First-principles data

formula, symmetry, functional, result, experiment
H5 Li1 Mg2 Os1, "I4mm, #107", DFT-HSE06, calculated Eg (direct) 2.92 eV, -
NbSe2I2, C2/m, r2SCAN+D4, net magnetization 0.00 Bohr magnetons per atom, -
B3 Mn1 Re2, "Cmcm, #63", DFT-PBE, volume 9.6 A^3/atom, -
Al1 Cr1 O2, "P2/c, #13", DFT-PBE, maximum atomic magnetic moment μ_max 2.68 μ_B; μ_0M_s 0.00 T; absolute spin polarisation at the Fermi level 0.0 %; energy advantage of parallel spin alignment over the best alternative arrangement -351 meV per magnetic atom, -
Ni3Be5Si, P3m1, DFT-PBE, volume 9.2 A^3/atom, -
Be1 O3 Si1, "R3̄c, #167", DFT-r2SCAN, mass per unit volume 3.88 g/cm3; energy relative to competing phases 268 meV/atom; E_coh 6.14 eV/atom, -
H6 Nb1 Ti3, "R3̄m, #166", DFT-PBE, volume 8.6 A^3/atom, -
Br2 Fe1, "I4̄2d, #122", r2SCAN+U+rVV10, formation enthalpy -0.76 eV/atom, Br2 Fe1 (P-3m1): formation enthalpy -249.8 kJ/mol (298 K)
Cu2 O3 Pd1, "C2/c, #15", DFT-r2SCAN, calculated Eg (direct) 0.95 eV, -
Ca2 O4 V1, "I4₁/amd, #141", r2SCAN+U, formation enthalpy -2.91 eV/atom, -
Ag5 Li2 Ti3, "P4/nmm, #129", DFT-PBEsol, volume 16.7 A^3/atom, -
Bi1 Cl1 Te1, "P4/nmm, #129", r2SCAN+rVV10, formation enthalpy -0.58 eV/atom, "Bi1 Cl1 Te1 (P63mc): formation enthalpy -165 kJ/mol, or -0.571 eV per atom (give or take 0.023, at 298 K, from vapour pressures)"
Ca3 Fe3 La2 O12, "P1̄, #2", DFT-r2SCAN, formation enthalpy -2.63 eV/atom, -
Fe1 Na2 O5 P1, "Pbcn, #60", DFT-r2SCAN, net magnetization 0.00 Bohr magnetons per atom, -
NaAl(AsO4)F, C2/c, DFT-HSE06, calculated band gap 6.01 eV, -
Au1 Cs2 F6 Fe1, "Fm3̄m, #225", r2SCAN+U, maximum atomic magnetic moment μ_max 4.05 μ_B; μ_0M_s 0.00 T; energy advantage of parallel spin alignment over the best alternative arrangement -15 meV per magnetic atom, -
F24 Fe3 Pb8, "P1̄, #2", r2SCAN+U, calculated band gap 0.97 eV, -
Eu1 Hg1 Sn1, "P6₃mc, #186", r2SCAN+rVV10, volume 27.0 A^3/atom, -
CsBaAlF6, R-3m, DFT-r2SCAN, mass per unit volume 4.67 g/cm3; energy relative to competing phases -9 meV/atom; E_coh 5.14 eV/atom, -
H2 Pt1 Rb2, "I4/mmm, #139", DFT-HSE06, calculated Eg (direct) 2.15 eV, -
Gd1 Te3 Tl4, "I4/mcm, #140", DFT-r2SCAN, volume 32.1 A^3/atom, -
As1 Na1 Pb1 Te3, "Cm, #8", r2SCAN+rVV10, volume 30.8 A^3/atom, -
Be1 Te1, "Pm3̄n, #223", DFT-r2SCAN, formation enthalpy -0.26 eV/atom, -
Mn4As2Te, I-4m2, DFT-HSE06, calculated Eg (direct) 1.03 eV, -